Calculated properties

| Formula | Symmetry | Case | Functional | Volume [A^3/atom] | experiment |
|---|---|---|---|---|---|
| ordered Si₀.₅Ge₀.₅S₂ | Pccm | 1/1 superlattice | DFT-LDA | 23.1 | - |
| ordered Hf₀.₅Ti₀.₅ | P6̄m2 | 3/3 superlattice | GGA-PBEsol | 19.2 | - |
| paraelectric LiNbO₃ | R3̄c | - | SevenNet-0 (machine-learned potential) | 11.2 | volume = 10.29 Å³/atom (diffraction) |
| Cs₂V₂I₃Br₃ | P6̄m2 | 1/1 superlattice | r2SCAN meta-GGA | 37.4 | - |
| AlN | F-43m | - | MACE-MPA-0 (machine-learned potential) | 10.7 | AlN (P63mc): volume = 10.43 Å³/atom (diffraction) |
| Fe₄NiPtB₆ | C2/m | 2/2 superlattice | MACE-MPA-0 (machine-learned potential) | 8.4 | - |
| Ti2Pt2GeSi | P-4m2 | - | DFT-LDA | 16.7 | - |
| PdCuSn₂ | Pmma | - | GGA-PBE | 20.1 | - |
| GaAlO3 | Cm | - | GGA-PBEsol | 10.0 | - |
| ZrNbCN | P4mm | 4/4 superlattice | PET-OMAD-S (machine-learned potential) | 11.5 | - |
| Hg₄TeSSe₂ | P3m1 | 2/2 superlattice | GGA-PBEsol | 29.5 | - |
| ordered MgSe₀.₅S₀.₅ | P4/mmm | 3/3 superlattice | GGA-PBE | 19.9 | - |
| ordered Ti₀.₅Zr₀.₅N | C2/m | - | GGA-PBE | 11.0 | - |
| InBNSb | R3m | - | GGA-PBEsol | 17.1 | - |
| W₂CrMoN₄ | P6̄m2 | 2/2 superlattice | MACE-MPA-0 (machine-learned potential) | 9.7 | - |
| In₂AlNSb₂ | I4̄m2 | - | GGA-PBEsol | 25.2 | - |